Calculated properties

| Compound | Symmetry | System | Method | Remark | Result | experimental value |
|---|---|---|---|---|---|---|
| CsNaTe | P4/nmm | - | GGA-PBE | - | mean clamped-ion dielectric constant 4.328; n∞ (orientational average) 2.080 | - |
| iron diiodide | - | 2D slab, bilayer, parallel stacking, I over I | DFT-LDA | - | net magnetic moment μ 1.33 μ_B/atom | - |
| gallium monoselenide | - | 2D slab, two monolayers stacked with a 180° twist, selenium above gallium | HSE06@PBE | - | valence band maximum below the vacuum level 5.88 eV | - |
| TiSSe | - | 2D slab, two monolayers stacked with a 180° twist, sulfur above titanium | rev-vdW-DF2 | - | electronic density of states near the Fermi level (within about 0.2 eV) 0.231 states/eV per atom; bilayer E_bind per unit area 0.359 J/m^2 | - |
| CoNiGe4 | P4/mmm | - | GGA-PBE | - | electronic density of states near the Fermi level (within about 0.4 eV) 0.394 states/eV per atom | - |
| Fe2CuPtNi4 | P2/m | (1,1) superlattice | LAK | doubtful: it includes the strain energy of another functional's geometry | formation enthalpy -0.05 eV atom⁻¹ | - |
| HfSe2 | - | sheet, two layers, turned 180°, Se over Se | PBE+D3(BJ) | - | valence band maximum below the vacuum level 5.45 eV | - |
| common salt | - | - | r²SCAN | - | calculated bandgap 6.04 eV | band gap 8.5 eV |
| Ta2Nb2C2TeS | Pmm2 | (1,1) superlattice | GGA-PBEsol | - | electronic density of states near the Fermi level (within about 0.4 eV) 0.430 states/eV per atom | - |
| GeSb2Se4 | - | 2D slab, bilayer, parallel stacking, Se over Se | rev-vdW-DF2 | - | bilayer E_bind per unit area 0.207 J/m^2 | - |
| MgZnPI | Pm | (1,1) superlattice | WC | doubtful: it includes the strain energy of another functional's geometry | formation enthalpy -0.45 eV atom⁻¹ | - |
| Mn2Al2SiGe | P4/nmm | 2 + 2 superlattice | SevenNet-0 (machine-learned potential) | - | mean atomic volume 14.5 Å³ per atom | - |
| W2Re | Fmmm | - | GGA-PBEsol | - | formation enthalpy 0.09 eV atom⁻¹ | - |
| NiB | Pnma | - | GGA-PBEsol | - | mass per unit volume 7.337 g/cm³; mean nearest-neighbour (NN) spacing 1.946 angstrom; cell length a 5.424 angstrom; b-axis length 2.959 angstrom; c 3.921 angstrom; mean bond length at the Ni site for 7-fold coordination 2.135 angstrom | NiB (CrB type, Cmcm): density 7.13 g/cm³ |
| InAlNAs | Pmm2 | - | GGA-PBE | - | electronic density of states near the Fermi level (within about 0.4 eV) 0.261 states/eV per atom | - |
| Al2B2N2AsP | P3m1 | (1,1) superlattice | RPBE | - | hole eff. mass (directional harmonic avg.) 0.325 m_0 | - |